formula, space group, case, theory, remark, result, observed
SiSn, P63mc, -, MACE-MPA-0 (machine-learned potential), -, volume 27.4 A^3/atom, -
CoCu7, P-6m2, -, PET-OMat-S (machine-learned potential), -, heat of formation 0.27 eV per atom, -
Co2GeNb2Si, Pmc2_1, -, GGA-PBEsol, -, volume 13.4 A^3/atom, -
NbSSe, P-3m1, ordered P-3m1 structure with 25% unlike-atom pairs, GFN1-xTB (tight binding), -, "near-Fermi-level density of states (DOS, window half-width ≈ 0.4 eV) 0.990 states/eV per atom", -
Ru2S6Sr, P-31m, -, r²SCAN, -, ρ 4.670 g/cm^3; nearest-neighbor distance averaged over all atoms 2.373 Å; a-axis lattice constant 6.622 Å; cell length c 4.514 Å; average S-site bond length (2 nearest neighbors) 2.341 Å, -
Ga2In2O8Sn, C2/m, -, GGA-PBEsol, doubtful, directional harmonic mean hole mass ⟨1/m_h*⟩⁻¹ 0.725 m_e, -
Mo2O12Y5, C2/m, -, rMS-RPBEl, -, magnetization M 0.05 Bohr magnetons per atom, -
GeO4Zr, I-4m2, -, mBJ, -, theoretical bandgap 4.58 eV, -
FeMg3O4, Cmmm, -, LDA, not the ground state; doubtful: it includes the strain energy of another functional's geometry, heat of formation -2.54 eV per atom, -
monoclinic FeNbO4, P2/c, -2% biaxial strain parallel to (001), HSE, -, magnetization M 0.83 Bohr magnetons per atom, -
Ga2B2N3P, R3m, -, rev-vdW-DF2, -, "near-Fermi-level density of states (DOS, window half-width ≈ 0.2 eV) 0.167 states/eV per atom", -
AlO4W, P-42_1m, -, PET-MAD-S 1.6 (machine-learned potential), -, energy per atom referenced to the Cmmm atomic arrangement 97.96 meV atom⁻¹, -
AuCo2Sn2, Pmma, cell parameters taken from CuCo2Sn2, r²SCAN, -, "near-Fermi-level density of states (DOS, window half-width ≈ 0.2 eV) 0.434 states/eV per atom; spin polarization around the Fermi energy -7.56 %; highest spin moment of any atom 0.767 μ_B", -
Cd3OSn, Pm-3m, -, SevenNet-0 (machine-learned potential), -, heat of formation -0.20 eV per atom, -
C2CdZnZr4, P-6m2, -, PET-MAD-S 1.6 (machine-learned potential), without LO-TO splitting, top zone-centre optical mode 537 cm^-1, -
Nb3SnS5Se3, P3m1, -, rMGGAC, -, "near-Fermi-level density of states (DOS, window half-width ≈ 0.4 eV) 0.489 states/eV per atom", -
delta-NNb, -, -, GGA-PBEsol, -, Poisson's ratio (Voigt–Reuss–Hill average) 0.321; longitudinal wave speed c_L in a polycrystal 7.830 km s⁻¹; polycrystalline transverse sound velocity 4.022 km s⁻¹; elastic Debye temperature θ_D 612.7 K, "Poisson's ratio 0.26 (sound velocity), Debye temperature 363 K (calorimetric, heat capacity); NNb (hexagonal epsilon-NNb, P63/mmc): longitudinal speed of sound 8.77 km/s (ceramic, 300 K, ultrasonic interferometry), transverse speed of sound 4.91 km/s (ceramic, 300 K, ultrasonic interferometry)"
PbSe2Zn, P4/mmm, -, N12-SX, -, theoretical bandgap 0.00 eV, -
MnNiY, Pmma, -, WC, doubtful: it includes the strain energy of another functional's geometry, heat of formation -0.04 eV per atom, -
HRhS2, Pmn2_1, -0.8% biaxial strain parallel to (010), r²SCAN+D3(BJ), -, energy difference ΔE with respect to the unstrained lattice 1.217 meV atom⁻¹; ⟨σ_∥⟩ (tension positive) -1.524 GPa, -
Zn3Hg2S4Se, I-4m2, -, r²SCAN, -, directional harmonic mean hole mass ⟨1/m_h*⟩⁻¹ 0.280 m_e, -
O2RbRu, C2/c, 1.5 GPa, HSE, -, theoretical bandgap 1.05 eV, -
Cd3Hg2Se4Te, Imm2, -, HSE, -, theoretical bandgap 0.62 eV, -
SSe6TeZr4, P3m1, -, HSE06+D3(BJ), -, "near-Fermi-level density of states (DOS, window half-width ≈ 0.4 eV) 0.143 states/eV per atom", -